formula, symmetry, system, method, result, experiment
LiBr2F, "P4/mmm, #123", -, DFT (LDA), density ρ 3.828 g cm⁻³; mean nearest-neighbour (NN) spacing 2.351 Å; unit cell dimension a 3.335 Å; lattice parameter c 7.245 Å; ⟨d⟩ from the Li site to its 4 NNs 2.358 Å, -
Bi4S3Te3, "C2/m, #12", -, r2SCAN+D3(BJ), density ρ 6.958 g cm⁻³; mean nearest-neighbour (NN) spacing 2.851 Å; unit cell dimension a 20.91 Å; cell length b 4.195 Å; lattice parameter c 7.173 Å; angle between the a and c axes of the conventional cell 93.96 °, -
CoPt2Ni intermetallic, "P3m1, #156", -, DFT (PBEsol), density ρ 16.10 g cm⁻³; mean nearest-neighbour (NN) spacing 2.507 Å; unit cell dimension a 2.664 Å; lattice parameter c 8.519 Å; ⟨d⟩ from the Pt site to its 12 NNs 2.709 Å, -
Co2CuAl2 intermetallic, "P3m1, #156", -, DFT (PBEsol), density ρ 6.086 g cm⁻³; mean nearest-neighbour (NN) spacing 2.355 Å; unit cell dimension a 3.934 Å; lattice parameter c 4.792 Å; ⟨d⟩ from the Co site to its 11 NNs 2.482 Å, -
Th3Pb2 intermetallic, "P4/mbm, #127", -, DFT (r2SCAN), density ρ 11.61 g cm⁻³; mean nearest-neighbour (NN) spacing 3.243 Å; unit cell dimension a 8.568 Å; lattice parameter c 4.327 Å; mean distance between the Pb site and its first-shell neighbors 3.206 Å, -
lanthanum palladium arsenide (LaPd2As2), "P4/mmm, #123", -, DFT (PBE), density ρ 8.257 g cm⁻³; mean nearest-neighbour (NN) spacing 2.723 Å; unit cell dimension a 4.235 Å; lattice parameter c 5.624 Å; ⟨d⟩ from the La site to its 16 NNs 3.399 Å, -
Lu2In3Sn3, Pmm2, -, DFT (PBE), density ρ 8.690 g cm⁻³; mean nearest-neighbour (NN) spacing 3.226 Å; unit cell dimension a 4.586 Å; cell length b 6.600 Å; lattice parameter c 6.632 Å; ⟨d⟩ from the Sn site to its 12 NNs 3.289 Å, -
cadmium mercury magnesium selenide (CdHgMg3Se5), "Imm2, #44", -, DFT (PBE), density ρ 4.600 g cm⁻³; mean nearest-neighbour (NN) spacing 2.617 Å; unit cell dimension a 4.321 Å; cell length b 4.321 Å; lattice parameter c 30.19 Å; ⟨d⟩ from the Mg site to its 4 NNs 2.601 Å, -
wurtzite CdTe, -, -, DFT (PBEsol), density ρ 5.797 g cm⁻³; mean nearest-neighbour (NN) spacing 2.815 Å; unit cell dimension a 4.592 Å; lattice parameter c 7.530 Å; ⟨d⟩ from the Te site to its 4 NNs 2.816 Å, "density = 5.9 g/cm³ (wurtzite, 300 K), a = 4.57, c = 7.47 Å"
In5P2Sb3, "I-4m2, #119", -, DFT (PBE), density ρ 5.162 g cm⁻³; mean nearest-neighbour (NN) spacing 2.722 Å; unit cell dimension a 4.498 Å; lattice parameter c 31.84 Å; ⟨d⟩ from the P site to its 4 NNs 2.650 Å, -
RbH8ScN4, P4/n, -, DFT (PBEsol), density ρ 2.202 g cm⁻³; mean nearest-neighbour (NN) spacing 1.243 Å; unit cell dimension a 7.499 Å; lattice parameter c 5.218 Å; ⟨d⟩ from the Sc site to its 4 NNs 2.058 Å, -
Cu5ClBr4, "I4/mmm, #139", -, DFT (PBE), density ρ 5.795 g cm⁻³; mean nearest-neighbour (NN) spacing 2.583 Å; unit cell dimension a 3.813 Å; lattice parameter c 26.52 Å; ⟨d⟩ from the Cu site to its 6 NNs 2.682 Å, -
BaSnCO, "P3m1, #156", -, rev-vdW-DF2, density ρ 5.688 g cm⁻³; mean nearest-neighbour (NN) spacing 2.244 Å; unit cell dimension a 3.806 Å; lattice parameter c 6.611 Å; ⟨d⟩ from the Ba site to its 3 NNs 2.428 Å, -
Pb2MgS2Se, P3m1, -, DFT (PBEsol), density ρ 6.763 g cm⁻³; mean nearest-neighbour (NN) spacing 2.811 Å; unit cell dimension a 4.046 Å; lattice parameter c 10.07 Å; ⟨d⟩ from the Mg site to its 6 NNs 2.729 Å, -
CaZrP2, R-3m, -, DFT (PBE), density ρ 3.782 g cm⁻³; mean nearest-neighbour (NN) spacing 2.723 Å; unit cell dimension a 3.849 Å; lattice parameter c 19.84 Å; ⟨d⟩ from the P site to its 6 NNs 2.773 Å, -
Al2PAs, Cm, -, DFT (PBE), density ρ 2.995 g cm⁻³; mean nearest-neighbour (NN) spacing 2.414 Å; unit cell dimension a 20.64 Å; cell length b 3.974 Å; lattice parameter c 6.877 Å; angle between the a and c axes of the conventional cell 109.4 °, -
BAl3Sb4, "P-4m2, #115", -, DFT (LDA), density ρ 4.655 g cm⁻³; mean nearest-neighbour (NN) spacing 2.534 Å; unit cell dimension a 4.144 Å; lattice parameter c 12.02 Å; ⟨d⟩ from the B site to its 4 NNs 2.399 Å, -
sodium tantalum niobium oxide (Na2TaNbO6), "Fm-3m, #225", -, DFT (PBE), density ρ 5.488 g cm⁻³; mean nearest-neighbour (NN) spacing 2.152 Å; unit cell dimension a 7.954 Å; ⟨d⟩ from the Na site to its 12 NNs 2.812 Å, -
ZnGaS2Cl, "P2/m, #10", -, DFT (PBE), density ρ 3.665 g cm⁻³; mean nearest-neighbour (NN) spacing 2.408 Å; unit cell dimension a 4.148 Å; cell length b 3.515 Å; lattice parameter c 7.414 Å; angle between the a and c axes of the conventional cell 100.4 °, -
CdMgSSe, "Cm, #8", -, DFT (PBE), density ρ 3.896 g cm⁻³; mean nearest-neighbour (NN) spacing 2.525 Å; unit cell dimension a 15.49 Å; cell length b 4.224 Å; lattice parameter c 10.03 Å; angle between the a and c axes of the conventional cell 105.2 °, -
strontium manganese cobalt oxide (Sr2MnCoO6), "Fm-3m, #225", [110] axis strained uniaxially by -0.8%, DFT (PBE), density ρ 5.641 g cm⁻³; mean nearest-neighbour (NN) spacing 2.073 Å; minimum first-shell distance around O 1.914 Å; longest center-to-vertex distance in the O coordination polyhedron 1.937 Å; average transverse strain 0.189 %, -
HfCu intermetallic, "Pm-3m, #221", -, DFT (PBEsol), density ρ 12.36 g cm⁻³; mean nearest-neighbour (NN) spacing 2.764 Å; unit cell dimension a 3.191 Å; shortest distance between copper and a neighbouring atom 2.764 Å, -
GaSbSeTe2, Imm2, -, DFT (PBE), density ρ 6.227 g cm⁻³; mean nearest-neighbour (NN) spacing 2.964 Å; unit cell dimension a 4.284 Å; cell length b 6.028 Å; lattice parameter c 21.71 Å; ⟨d⟩ from the Ga site to its 6 NNs 2.996 Å, -
Ta2W3Re intermetallic, "Cmm2, #35", -, DFT (PBEsol), density ρ 18.93 g cm⁻³; mean nearest-neighbour (NN) spacing 2.709 Å; unit cell dimension a 3.169 Å; cell length b 4.532 Å; lattice parameter c 13.44 Å; ⟨d⟩ from the Re site to its 8 NNs 2.731 Å, -